Calculated properties

Within DFT-r2SCAN, SrGa2Te4 [Cccm] is found to have a calculated electronic band gap of 0.76 eV. Experimentally, SrGa2Te4 (I4/mcm) has a band gap of 0.93 eV (powder, 295 K, diffuse reflectance). Ge4(CO3)Br6·H2O(001) surface [P21/m] was studied in HSE06, with the vacuum from r²SCAN+rVV10, where its HSE06 electron affinity of the most stable surface equals 3.02 eV. CdAlAsSe [R3m] was studied in DFT-r2SCAN, where its r2SCAN electronic dielectric constant equals 7.42. SrBe3O4 [P-62c] was studied in r²SCAN+rVV10, where its CBM effective mass equals 0.51 m₀. Sr2Pt2Cu [Immm] was studied in r²SCAN, for its lowest face, where its surface formation energy per unit area equals 0.71 J m⁻² and its WF equals 2.14 eV. Within r²SCAN+rVV10, fcc indium is found to have an average volume per atom of 25.6 Å3/atom. When In (I4/mmm) is measured, the volume is 26.02 Å³/atom (diffraction). Within DFT-r2SCAN, KCu2TaSe4 [Ama2] is found to have a r2SCAN electronic dielectric constant of 5.32. MnGe2Te4 [R-3m] was studied in r²SCAN+rVV10, where its largest local moment equals 3.90 μ_B, its magnetisation μ_0M equals 0.00 T, its absolute spin polarisation at the Fermi level equals 0.00 % and its energy gain of the FM state over the most stable alternative spin configuration equals -10 meV per magnetic atom. Within DFT-r2SCAN, Co15GeB16 [Cm] is found to have a modulus of rigidity of 137 GPa and an elastic modulus (E) of 357 GPa. Zr3TaN2(100) surface [Cmcm] was studied in DFT-r2SCAN, where its surface energy equals 2.29 J m⁻². SrLaMnSbO6 [Pc] was studied in r²SCAN+U, where its bulk elastic modulus equals 143 GPa. Within DFT-r2SCAN, ordered CaZr0.5Ti0.5GeO5 [P-1] is found to have a static permittivity ε_s in the screened Coulomb potential of a point charge of 20.2. Within DFT-r2SCAN, the Ni_i defect in YRh4Ge6 [I-42m] is found to have a Ni–host binding energy for a single guest atom of 0.06 eV, a V(host + one Ni atom) − V(host) of 3.9 Å^3 and a M_tot(host cell + one Ni atom) − M_tot(host cell) of 0.00 μ_B. Within DFT-r2SCAN, Pd5AgP(001) surface [P4/mmm] is found to have a surface energy of 1.34 J m⁻². Within DFT-r2SCAN, Mn3Zn5 [Cmmm] is found to have a bulk elastic modulus of 91 GPa. The Li_Zn defect in zinc oxide was studied in r²SCAN, against HSE06's band edges, where its acceptor level above the VBM equals 0.37 eV and its ionisation energy of the defect's deepest level with respect to the closer band edge equals 0.37 eV.